According to r²SCAN, AgAl (No. 62) has an atomic volume of 17.1 Å^3/atom. When AgAl (R-3m) is measured, the volume is 17.18 Å³/atom (diffraction). According to r²SCAN, SiO2 (No. 72) (-2.4% [100] uniaxial strain) has an elastic strain energy of 1.338 meV atom⁻¹ and a uniaxial stress σ (positive in tension) of -1.469 GPa. According to r²SCAN, CrB-type VB (No. 63) (+2.4% equibiaxial strain in (100)) has an average DOS within approximately ±0.2 eV of the Fermi level of 0.311 states/eV per atom, a mean carrier speed at the Fermi energy of 4.040 10⁵ m/s, an elastic strain energy of 20.51 meV atom⁻¹ and an average in-plane stress (tensile positive) of 14.62 GPa. At the PET-OMat-S (machine-learned potential) level, ordered In0.2Ga0.4Al0.4As (No. 119) shows a formation energy of -0.36 eV per atom. At the v2-sregTM level, TiIrCu (Cmcm) (at 2.5 GPa) shows a computed VBM–CBM gap of 0.00 eV. According to LDA, Ga4NAs2Sb (No. 121) has a computed Eg (direct) of 0.337 eV. According to MS0, MgZrRu4 (No. 216) has an atomic volume of 15.9 Å^3/atom. At the rVV10 level, In3Ga2AlSb6 (Pmm2) (remark: doubtful: it includes the strain energy of another functional's geometry) shows a formation energy of -0.08 eV per atom.